formula & symmetry & case & theory & remark & result & expt. \\
\hline
Sn2Sb2Se5 & Cm & (0 1 0) surface, t_film = 11.8 Å & WC & - & E_vac − E_CBM 3.98 eV & - \\
ordered AlTe0.5Se0.5 & R3m & nanosheet, 3-layer slab & PBE+D3(BJ) & doubtful & E_vac − E_CBM 3.68 eV & - \\
Ti2Pt2GeSi & R3m & (11-20) surface, t_film = 6.2 Å & DFT-PBE & doubtful: it includes the strain energy of another functional's geometry & γ_surf 2.06 J m⁻² & - \\
Fe2PBr & P4mm & - & PBE+rVV10L & - & computed band gap 0.00 eV & - \\
L12 yttrium trialuminide & - & - & PET-MAD-S 1.6 (machine-learned potential) & - & bulk elastic modulus 69 GPa & - \\
tantalum carbide & - & film, in (001) orientation,, roughly 9 angstroms thick & SCAN & - & vacuum work function 3.49 eV & - \\
PdPtSe4 & P2_1/c & - & DFT-PBEsol & - & formation energy -0.27 eV per atom & - \\
LaNi2As2 & I4/mmm & (1 0 1) surface, t_film = 7.6 Å & DFT-PBEsol & - & vacuum work function 4.59 eV & - \\
ordered Mg0.2Hg0.8Te & I-4m2 & (1 0 0) surface, t_film = 9.2 Å & r2SCAN+rVV10 & - & VBM depth below vacuum 5.24 eV & - \\
stishovite (silica) & P4_2/mnm & - & DFT-PBE & - & atomic volume 8.1 A^3/atom & volume = 7.77 Å³/atom (diffraction) \\
Sn3SSe5 & P31m & H_i^{×} defect, 27-atom cell, μ_i = μ_i(pure element) & DFT (LDA) & doubtful: it includes the strain energy of another functional's geometry & E_form 0.06 eV & - \\
TaVO5 & P21/m & (010) surface, 5.6 Å film & vdW-DF-cx & - & E_vac − E_CBM 4.68 eV & - \\
Cd3Zn3Se2Te4 & P3m1 & Te_i^{×} defect, 36-atom supercell & DFT-PBEsol & - & largest atomic shift in the host crystal 0.811 Å & - \\
InGa3Se3S & P3m1 & In_i^{×} defect, 32-atom supercell & optB86b-vdW & - & computed largest E_g near the Fermi energy 0.836 eV; computed HOMO-LUMO gap 0.000 eV & - \\
rock-salt lead sulfide & - & - & DFT-PBE & - & atomic volume 27.2 A^3/atom & volume = 25.86 Å³/atom (120 K, diffraction) \\
ordered Mg2Si0.5Ge0.5 & P4/mmm & (1 0 1) surface, t_film = 7.2 Å & DFT-PBE & - & VBM depth below vacuum 3.41 eV & - \\